{"formula": "inverse spinel nickel ferrite", "sg": "Imma, No. 74", "xc": "r2SCAN+D4", "remark": "the highest of several in any direction; with HSE06's ε∞", "LO phonon at Γ [cm⁻¹]": 697}
{"formula": "phenakite-type FLiBe", "measured": "a = 13.19, c = 8.87 Å (H1_3 type)", "xc": "revPBE", "lattice constant a [Å]": 13.718, "lattice constant c [Å]": 9.159}
{"formula": "NbN", "sg": "Fm-3m", "measured": "bulk modulus 292 GPa (single crystal, from measured single-crystal elastic constants)", "xc": "optB86b-vdW", "bulk modulus [GPa]": 322}
{"formula": "rhombohedral lithium niobate", "sg": "R3c, No. 161", "case": "geometry optimized with r2SCAN", "measured": "refractive index 2.29 (at 633 nm, zero field), size of the birefringence 0.09 (single crystal, at 589 nm)", "xc": "r2SCAN with independent particles and r2SCAN's gap, at long wavelengths", "refractive index": 2.28, "birefringence": 0.110}
{"formula": "CInTi2 MAX phase", "xc": "AM05", "volume [Å³ per atom]": 14.6}
{"formula": "In3Ru", "sg": "P4_2/mnm, No. 136", "xc": "HSE06", "theoretical least direct gap [eV]": 1.10}
{"formula": "rhombohedral potassium iodate", "xc": "LDA", "electronic permittivity": 4.72}
{"formula": "sphalerite (zinc sulfide)", "measured": "static permittivity 8.4 (cubic)", "xc": "PBE", "static dielectric constant": 9.4}
{"formula": "claudetite (arsenic trioxide)", "sg": "P2_1/c, No. 14", "case": "geometry: r2SCAN-rVV10", "measured": "band gap 4.0 eV (monoclinic)", "xc": "r2SCANh", "theoretical band gap [eV]": 4.94}
{"formula": "1T-PtS2", "sg": "P-3m1", "measured": "volume 18.26 Å³/atom (diffraction)", "xc": "HSE06", "remark": "it relaxed far from the starting structure", "volume [Å³ per atom]": 23.2}
{"formula": "Ba4O10Ru3", "sg": "Cmce, No. 64", "measured": "bulk modulus 113.3 GPa (X-ray diffraction to 5.4 GPa)", "xc": "revPBE+D3", "bulk modulus [GPa]": 101}
{"formula": "AgTi2", "sg": "I4/mmm, No. 139", "measured": "a = 2.96, c = 11.85 Å (MoSi2 type (C11b), converted to the accepted unit cell)", "xc": "r2SCAN", "lattice constant a [Å]": 2.934, "lattice constant c [Å]": 11.911}